r²SCAN predicts that orthorhombic La2Zn5Sn (Cmcm, No. 63) has a n(La 5d) per atom summed over filled states of 2.7, a La 5d-band center vs. EF (occupied states) of -2.04 eV, a n(La 4f) per atom summed over filled states of 0.2, a La 4f-band center vs. EF (occupied states) of -1.30 eV, a n(Zn 3d) per atom summed over filled states of 10 and a Zn 3d-band center vs. EF (occupied states) of -7.32 eV.

r²SCAN predicts that rhombohedral Fe4CoGa2 (R-3m, No. 166) has a Fe 3d PDOS at EF (states/eV/Fe atom) of 0.56, a Co 3d PDOS at EF (states/eV/Co atom) of 1.13, a Ga 4s PDOS at EF (states/eV/Ga atom) of 0.046 and a Ga 4p PDOS at EF (states/eV/Ga atom) of 0.21.

r²SCAN gives orthorhombic Mg4AgGa3 (Pmma, No. 51) (remark: elastically unstable) a density of 4.67 g cm⁻³.

r²SCAN predicts that tetragonal K2NaTcO4 (I-4, No. 82) has an average volume of potassium atoms by Bader partitioning of 19.4 Å3, an average volume of sodium atoms by Bader partitioning of 9.0 Å3, an average volume of technetium atoms by Bader partitioning of 15.6 Å3 and an average volume of oxygen atoms by Bader partitioning of 17.8 Å3.

r2SCAN shifted to the HSE06 gap gives tetragonal SrScS2F (P4/mmm, No. 123) a refractive index in the long-wavelength limit of 2.24, a high-frequency dielectric constant of 5.00, a real refractive index (589 nm) of 2.38, a birefringence in the long-wavelength limit of 0.354, a 589 nm birefringence of 0.475 and an E_onset (direct absorption, α = 1/μm) of 2.81 eV.

r²SCAN predicts that Ba2TiO4 (I4/mmm) has a ∂Eg/∂p of 3.8 meV/GPa, a computed slope of Eg versus the natural logarithm of volume of -0.44 eV, a computed aV (lowest direct gap) of -0.84 eV and a B of 113 GPa.

r²SCAN predicts that orthorhombic Y2Zn5Al (Cmcm, No. 63) has an ε2^inter(0.5 eV) of 101, an ε2^inter(0.75 eV) of 46, an ε2^inter(1 eV) of 32, an ε2^inter(1.25 eV) of 28, an ε2^inter(1.5 eV) of 25 and an ε2^inter(2 eV) of 14.

r²SCAN gives tetragonal PtZn4 (I4/m, No. 87) an ε2^inter(3 eV) of 13 and an ε2^inter(5 eV) of 8.0.

r²SCAN gives hexagonal CeIrGeH (P-6m2, No. 187) a n(Ce 5d) per atom summed over filled states of 2.3, a Ce 5d-band center vs. EF (occupied states) of -3.19 eV, a n(Ce 4f) per atom summed over filled states of 1.1, a Ce 4f-band center vs. EF (occupied states) of -0.79 eV, a n(Ir 5d) per atom summed over filled states of 8.0 and an Ir 5d-band center vs. EF (occupied states) of -2.93 eV.

As measured, RuSbAs (loellingite, Pnnm) has a density of 8.45 g/cm³ (298 K). r²SCAN predicts that orthorhombic RuSbAs (Pmn21, No. 31) has an E_hull of 27 meV per atom, a cohesive energy of 4.25 eV atom⁻¹, a density of 8.61 g cm⁻³ and an E_form (SOC) of -0.340 eV atom⁻¹.

r²SCAN gives hexagonal NaPO3NH3 (P63, No. 173) a ∂Eg/∂p of 121 meV/GPa, a computed slope of Eg versus the natural logarithm of volume of -4.90 eV, a computed aV (lowest direct gap) of -4.90 eV and a B of 40.5 GPa.

r²SCAN gives NaPbCuO4 (Imma) an average electron effective mass of 3.70 m_e.

r2SCAN+rVV10 predicts that C18H15ClN2 (P-1) has an average electron effective mass of 11.00 m_e.

r²SCAN gives Ti20Al3Si9 (Pm) a ΔEf of -0.7 eV atom⁻¹.

r2SCAN+rVV10 gives monoclinic Tl2MnZr2Te6 (C2/m, No. 12) a magnitude of the spin contribution to the manganese magnetic moment in the presence of SOC of 4.41 μB.

r²SCAN predicts that monoclinic Ba3Zn2Ge4 (C2/m, No. 12) has a shortest Zn–Ge bond length of 2.48 Å, a shortest Ba–Ge bond length of 3.46 Å and a shortest Ba–Zn bond length of 3.48 Å.

r²SCAN gives orthorhombic DyPdGa2 (Cmcm, No. 63) a L* value of 77, an a* value of -1, a b* value of 4 and a C*ab of 4.

r2SCAN+rVV10 shifted to the HSE06 gap predicts that Sc2BrCl3 (C2/m) has a b-axis refractive index at 589 nm of 1.00, a RI at 589 nm (5° from the c axis) of 1.65 and a refractive index at 589 nm nearly normal to the bc plane of 1.92.

r2SCAN+rVV10 predicts that triclinic Ba2Te2S5 (P-1, No. 2) has a me* at 13° from b of 0.91 m_e, an electron mass 14° off the ab-plane normal of 0.99 m_e and an effective mass mn* for electrons 6° away from the a axis of 5.6 m_e.

r²SCAN predicts that tetragonal LaZr2Pt2 (I4/mmm, No. 139) has a real part of the dielectric function at 633 nm of 0.90 and an imaginary dielectric function ε2(633 nm) of 21.

r2SCAN+U+rVV10 shifted to the HSE06 gap gives monoclinic Na3Tl3CrBr8 (C2/m, No. 12) a refractive index at 589 nm in a direction 11° from the a axis of 1.87, a b-axis refractive index at 589 nm of 1.87 and a RI at 589 nm (21° from the c axis) of 1.96.

When EuNiGe3 (I4mm) is measured, the bulk modulus is 79 GPa (high-pressure XRD). r²SCAN predicts that tetragonal EuNiGe3 (I4mm, No. 107) has a normalized volume derivative of the magnetic moment, (V/M)(dM/dV) of 0.03 and a B of 90.2 GPa.

r2SCAN+rVV10 shifted to the HSE06 gap gives triclinic TlTcHBr6 (P1, No. 1) a refractive index in the long-wavelength limit of 2.22, a high-frequency dielectric constant of 4.92, a real refractive index (589 nm) of 2.45, a birefringence in the long-wavelength limit of 0.186, a 589 nm birefringence of 0.269 and an E_onset (direct absorption, α = 1/μm) of 2.37 eV.

r2SCAN+rVV10 gives HgSn3SbAs (P21/m) a R(450 nm) of 81 %, a R(550 nm) of 81 %, a R(633 nm) of 80 % and a R(650 nm) of 80 %.